DFT results

Cs3Au2Br (space group No. 123) by DD-RSH-CAM => computed energy band gap 2.6 eV
BaSrCdP2 (space group Cmc21), on the lattice of BaSrZnP2 by PBEsol => computed lowest direct band-gap energy E_dir 0.918 eV
Li2SrSnTe4 (space group No. 121) by PBEsol => formation energy -0.8 eV/atom
BeCdZn4S2TeSe3 (space group No. 1) by revPBE0 (remark: doubtful: it includes the strain energy of another functional's geometry) => mixing energy relative to Be2Zn4S2TeSe3 and Cd2Zn4S2TeSe3 in the C2 structure -8.049 meV/atom
BeO (space group No. 136) by WC => cell volume per atom 7 Å³/atom; vs experimental value: volume = 6.97 Å³/atom (diffraction)
RbClF6 (space group No. 166) by PET-MAD-S 1.6 (machine-learned potential) => elastic tensor component C44 2.20 GPa, VRH Poisson's ratio 0.342, polycrystalline longitudinal sound velocity 3.050 km s⁻¹, transverse sound velocity vt of the polycrystalline aggregate 1.495 km s⁻¹, Debye temperature ΘD from the average sound velocity 200.4 K
ScMoB2 (space group Amm2) by PBEsol => lowest zone-centre optic mode frequency (negative when imaginary) 262.8 cm⁻¹, dimensionless electron–phonon coupling λel-ph 0.287, electron mean free path λ (300 K) 8.730 nm
NiRe2O8 (space group No. 164) by rVV10 (remark: without LO-TO splitting) => top zone-centre optical mode 980 cm⁻¹
ordered Al2SnTe0.5S0.5 (space group No. 82) by OFR2 (remark: doubtful) => hole effective mass mh* harmonically averaged over directions 0.536 m₀
ScSbSe (space group No. 139), at the lattice parameters of ScAsSe by r2SCAN (remark: without LO-TO splitting) => top zone-centre optical mode 237 cm⁻¹
PbBrI (space group No. 166), P = 1 GPa by TASK => computed lowest direct band-gap energy E_dir 3.489 eV
ordered Cd0.5Zn0.5GeBi2 (space group No. 82), biaxial ε∥ = -4.5%, (001) plane by r2SCAN => D(E) averaged from about 0.2 eV below to about 0.2 eV above EF 0.097 states/eV per atom, elastic strain energy 23.53 meV/atom, mean in-plane stress (negative in compression) -2.641 GPa
In2Al2P3Sb (space group Cm) by HSE06 => average nearest-neighbor distance around In (CN = 4) 2.617 angstrom
InAl3N2P2 (space group Cm) by r2SCAN => cell volume per atom 16 Å³/atom
ScLaPt2Al2 (space group P-3m1), at 12 GPa by r2SCAN => D(E) averaged from about 0.2 eV below to about 0.2 eV above EF 0.531 states/eV per atom
Ag2Ga2SSe3 (space group C2), -0.8% biaxial strain in the (001) plane by LDA => computed energy band gap 0.4 eV
TiSnS3Se (space group No. 6), P = 8 GPa by r2SCAN+D3(BJ) (remark: without LO-TO splitting) => top zone-centre optical mode 377 cm⁻¹
Ga5P4Sb (space group Imm2), +0.5% biaxial strain in the (100) plane by HSE06 => maximum distance from Sb to its first-shell neighbors 2.625 angstrom, out-of-plane strain ε⊥ for the (100) orientation -0.249 %
BaCa2Al (space group P4/mmm) by PBEsol => lowest zone-centre optic mode frequency (negative when imaginary) 52.03 cm⁻¹
MgTi2O4 (space group No. 227), +2% uniaxial strain parallel to [001] by HSEsol => computed energy band gap 0.0 eV
ordered Rb0.5Na0.5CaP (space group No. 99) by r2SCAN => formation energy -0.9 eV/atom
Au2B (space group P63/mmc) by PET-OMat-S (machine-learned potential) => lowest zone-centre optic mode frequency (negative when imaginary) 42.28 cm⁻¹
Li2TlBiO4 (space group I-42m) by LDA (remark: doubtful: it includes the strain energy of another functional's geometry) => formation energy -1.6 eV/atom
SrHfF6 (space group No. 166) by HSE06 => computed lowest direct band-gap energy E_dir 8.993 eV